Computed values

Sc6SiTe4S in C2/m, no. 12 by OFR2 → near-Fermi-level density of states (DOS, window half-width ≈ 0.4 eV) 0.525 states/eV per atom
Ag3Ni3Al in R3m, no. 160 by GGA-PBEsol → net spin moment 0.04 μB/atom
Cu5AuAg2In6Sn2 in Fmm2, no. 42, -1.2% biaxial strain in the (010) plane by GGA-PBEsol → average of the two in-plane principal stresses (tension taken as positive) -1.474 GPa
MnZnGa4O8 in F-43m, no. 216, +1% biaxial strain in the (111) plane by HSE → maximum local spin moment 4.531 μ_B
SiGe in R3m by rSCAN (remark: doubtful: it includes the strain energy of another functional's geometry) → formation enthalpy 0.01 eV/atom
YLuGe2O7 in C2, no. 5 by mBJ → electron effective mass m* 0.56 m_e
Ta3TiC2Si2 in P3m1, no. 156 by HSEsol (remark: without LO-TO splitting) → maximum zone-center phonon frequency (no LO-TO splitting) 685 cm⁻¹
MoWC2 in P-6m2, no. 187, on the lattice of NbMoC2 by HSE → bulk modulus K 331 GPa; vs measured: Mo0.5W0.5C (alloy, P-6m2): bulk modulus = 399.9 GPa (in situ high-pressure XRD)
Cs6OSe2 in P-3m1, at 0.5 GPa by rev-vdW-DF2 → mean atomic volume 36.4 A^3/atom
Ag3CuSe2 in R32, -1.5% biaxial strain in the (11-20) plane, other dimensions held by GGA-PBEsol → near-Fermi-level density of states (DOS, window half-width ≈ 0.2 eV) 0.049 states/eV per atom, strain energy Es 5.416 meV per atom, average of the two in-plane principal stresses (tension taken as positive) -2.872 GPa
CsBiSSe in R3m, +1.6% biaxial strain in the (0001) plane by HSE → lattice parameter a 4.326 Å, unit-cell parameter c 24.39 Å, density ρ 5.708 g cm⁻³, avg. NN distance rNN 3.063 Å, minimum distance from Cs to its nearest neighbors 3.488 Å, maximum distance from Cs to its first-shell neighbors 3.622 Å
chalcopyrite magnesium silicon diphosphide by HSE → formation enthalpy -0.50 eV/atom
C16H11BrO in P2_1/c, no. 14, at 3 GPa by r2SCAN+D3(BJ) (remark: doubtful: the cell isn't fully relaxed) → electron effective mass m* 4.21 m_e
Ge2N2O in Cmc21, -1% uniaxial strain along [010] by LDA → mean atomic volume 13.2 A^3/atom; vs measured: unstrained Ge2N2O (Cmc21): volume = 13.68 Å³/atom (diffraction)
InCu2Sb in P4/mmm, no. 123 by r²SCAN → mean atomic volume 19.6 A^3/atom
LaZrSbO6 in P312, no. 149 by HSE (remark: doubtful: it includes the strain energy of another functional's geometry) → formation enthalpy -2.84 eV/atom
Ba3Co in Cmmm, no. 65 by r2SCAN+rVV10 → formation enthalpy 0.42 eV/atom
Pb4STe3 in R-3m, no. 166, R3m order with 12% unlike pairs by HSE → calculated energy band gap 0.83 eV
ZnMoN2 in P-3m1, no. 164 by SCAN+rVV10 → near-Fermi-level density of states (DOS, window half-width ≈ 0.4 eV) 0.325 states/eV per atom
ScC2 in C2/c by HSE → calculated energy band gap 0.00 eV
Si2CO6 in C222, no. 21 by r²SCAN → mean atomic volume 11.5 A^3/atom
KBiSTe in Cm, no. 8 by r²SCAN (remark: doubtful) → orientationally averaged effective hole mass (harmonic average) 1.584 m_e
Fe2PdAl2B2 in Cmmm, no. 65, -1.6% biaxial strain in the (001) plane by PBEsol+DMFT → calculated energy band gap 0.00 eV
ZrTiFe7 in Cm, no. 8 by r²SCAN (remark: doubtful: it includes the strain energy of another functional's geometry) → formation enthalpy -0.06 eV/atom